Computed values

Au2InPdSb2 (space group R3m) by OFR2 => DOS near E_F (about ±0.2 eV) 0.491 states/eV per atom
cubic NaMoTl2F6 (space group Fm-3m, #225), -1% biaxial strain parallel to (111) by HSE06 => a 8.684 angstrom, density ρ 6.510 g/cm3, average distance from each atom to its closest neighbor 2.275 angstrom, shortest center-to-vertex distance in the Na coordination polyhedron 2.291 angstrom, maximum first-shell Na–neighbour separation r_max 2.291 angstrom, out-of-plane strain ε_⊥ for the (111) orientation 1.014 %; vs observed: unstrained NaMoTl2F6 (Fm-3m): a = 8.64 Å (powder, X-ray diffraction); unstrained NaMoTl2F6 (elpasolite, Fm-3m): density 6.45 g/cm³ (powder)
Ni4Al3In5 (space group P-43m) by HSE06 => volume per atom 17.8 Å3/atom
rhombohedral Ti2GaO (space group R3m, #160) by r2SCAN => DOS near E_F (about ±0.2 eV) 0.713 states/eV per atom, average v_F 2.008 10⁵ m/s
tetragonal SrMgScPt2 (space group I-4m2, #119) by PBEsol => E_form -0.86 eV/atom
trigonal TiSnPtSe6 (space group P312, #149), at a pressure of 1.5 GPa by optB86b-vdW => volume per atom 22.7 Å3/atom
orthorhombic Zr2CN (space group Pmmn, #59) by r2SCAN+SOC => calculated band-gap energy 0.00 eV
HfSnSe4 (space group P-3m1), 2 + 2 superlattice by HSE06+D3(BJ) => calculated band-gap energy 1.17 eV